Calculations on Al2Ga2InP3Sb2 (Cm, No. 8) with BEEF-vdW yield a V/N of 25.3 Å³ per atom.
Calculations on CdMgTe2 (P-4m2, No. 115) with DFT-PBEsol yield a κl,avg (300 K) of 5.007 W m⁻¹ K⁻¹, a lattice thermal conductivity κ⊥ (normal to c) at 300 K of 5.191 W m⁻¹ K⁻¹, a κph ∥ c at 300 K of 4.639 W m⁻¹ K⁻¹ and an isotopically pure lattice thermal conductivity κ_pure at 300 K, averaged over x, y and z of 5.104 W m⁻¹ K⁻¹.
Calculations on Mo2Ti2S5Se3 (P3m1, No. 156) (sheared by +1.12% between the [11-20] and [1-100] axes) with DFT-r2SCAN yield a mean density of states in a window of roughly ±0.4 eV centred on EF of 0.243 states/eV per atom.
With DFT (LDA), we obtain for D022 TaPd3 (I4/mmm) a V/N of 14.5 Å³ per atom. As measured, TaPd3 (I4/mmm) has a volume of 15.01 Å³/atom (diffraction).
Calculations on InCaGe (C2/m, No. 12) (using the SrInGe cell parameters) with HSE03 yield a mean density of states in a window of roughly ±0.2 eV centred on EF of 0.254 states/eV per atom.
With DFT-r2SCAN, we obtain for YSr2S3 (P-3m1, No. 164) (using the Ca2YS3 cell parameters) an average nearest-neighbor distance of 2.785 Å and an average Sr-site bond length (6 nearest neighbors) of 2.856 Å.
Calculations on Al4GaPSb4 (R3m, No. 160) (ε_biax = +3% in the (0001) plane) with DFT-PBEsol yield a lowest Γ-point phonon frequency excluding acoustic modes (imaginary reported as negative) of 36.53 cm⁻¹.
With DFT-PBEsol, we obtain for Al2GaInSb2As2 (Cm, No. 8) a V/N of 26.9 Å³ per atom.
With DFT-PBEsol, we obtain for NiCoB2 (Pmn21, No. 31) a mean density of states in a window of roughly ±0.2 eV centred on EF of 0.456 states/eV per atom, a Voigt–Reuss–Hill shear modulus of 139.5 GPa, a VRH-averaged elastic modulus E of 363.0 GPa, a polycrystalline Poisson's ratio ν (Hill average) of 0.301, a longitudinal acoustic velocity (polycrystalline average) of 8.082 km/s and a polycrystalline transverse sound velocity of 4.310 km/s.
With DFT-r2SCAN, we obtain for Zn3PtGa4 (P4/mmm) a V/N of 15.7 Å³ per atom.
Calculations on CdNaRbSe2 (I-4m2, No. 119) with DFT-HSE06 yield a calculated bandgap of 2.05 eV.
With r2SCAN+D4, we obtain for B2AsN (P-4m2, No. 115) (8 GPa) (remark: doubtful: the gap is so narrow that the bands may be crossed or inverted) a calculated min. direct gap of 0.066 eV.
Calculations on CuScSrTe3 (P21/m, No. 11) with PET-OMat-S (machine-learned potential) yield a heat of formation of -1.12 eV per atom.
Calculations on InAlGaP3 (Cc) with GFN1-xTB (tight binding) yield a V/N of 23.1 Å³ per atom.
Calculations on Ag3CuCl4 (I-42m) with GFN1-xTB (tight binding) (remark: without LO-TO splitting) yield a highest phonon wavenumber at q = 0 (without LO–TO splitting) of 247 cm⁻¹.
Calculations on AgPtMo6 (Pm-3, No. 200) with DFT-PBEsol yield a lattice constant a of 4.969 Å, a density of 11.89 g cm⁻³ and an average nearest-neighbor distance of 2.549 Å.